Calculated properties

Formula & Space group & System & Theory & Remark & Result & experiment \\
\hline
AgCu$_{8}$ & R$\bar{3}$, rhombohedral & - & MACE-MPA-0 (machine-learned potential) & - & cell volume per atom 12.8 Å^3/atom & - \\
Ta$_{4}$Ir & I4/m, tetragonal & - & HSE & - & calculated band gap E$_{g}$ 0.00 eV & - \\
K$_{3}$Mg$_{2}$F$_{7}$ & I4/mmm, tetragonal & - & r²SCAN & - & calculated band gap E$_{g}$ 7.71 eV & - \\
MnPdGa$_{2}$ & P4/mmm, tetragonal & - & WC & not the ground state & orbital contribution to the magnetic moment of the most magnetic element 0.033 μB & - \\
H4FeNBr3 & P63 & - & r²SCAN & - & calculated band gap E$_{g}$ 0.27 eV & - \\
In$_{2}$SnSe & Pmn2$_{1}$, orthorhombic & - & GGA-PBEsol & doubtful & D(E) averaged from about 0.4 eV below to about 0.4 eV above E$_{F}$ 0.154 states/eV per atom & - \\
CaCuBi & F$\bar{4}$3m, cubic & - & PBEsol+D3 & - & D(E) averaged from about 0.2 eV below to about 0.2 eV above E$_{F}$ 0.071 states/eV per atom & - \\
RhCo6 & C2/m & +1.5% biaxial strain in the (001) plane & TM & - & net spin moment 1.64 Bohr magnetons per atom & - \\
Cu2CdTiTe4 & I-42m & - & PET-OMat-S (machine-learned potential) & - & Voigt–Reuss–Hill shear modulus 12.18 GPa; Hill Young's modulus E$_{H}$ 33.64 GPa; second-order elastic constant C$_{11}$ 56.73 GPa; second-order elastic constant C$_{12}$ 41.18 GPa; second-order elastic constant C$_{13}$ 42.00 GPa; second-order elastic constant C$_{33}$ 61.16 GPa & - \\
InBi$_{2}$Te$_{4}$ & Pbam, orthorhombic & - & MACE-MPA-0 (machine-learned potential) & doubtful: it relaxed to a cell whose proportions differ from the given one's by over 8% & heat of formation -0.20 eV per atom & - \\
cinnabar (HgS) & - & - & DFT-LDA & - & cell volume per atom 21.2 Å^3/atom & volume 23.55 Å³/atom (diffraction) \\
Ag3BiSe4 & I-42m & - & PET-OMat-S (machine-learned potential) & - & cell volume per atom 29.2 Å^3/atom & - \\
Cs$_{2}$LiRhF$_{6}$ & P$\bar{3}$m1, trigonal & - & PET-MAD-S 1.6 (machine-learned potential) & - & heat of formation -2.68 eV per atom & - \\
LiNb$_{13}$O$_{33}$ & C2/m, monoclinic & +1.5% shear strain between [100] and [010] & PET-OMat-S+D3(BJ) (machine-learned potential) & doubtful: the cells may differ in a second way, such as a distortion that only some of them made, so their differences needn't come from the stated change & strain energy 0.118 meV atom⁻¹ & - \\
CuGaSeTe & R3m, rhombohedral & - & GGA-PBEsol & doubtful & average electron speed at the Fermi level 4.037 10⁵ m/s & - \\
VWTi2C4 & R-3m & - & r²SCAN & - & cell volume per atom 9.9 Å^3/atom & - \\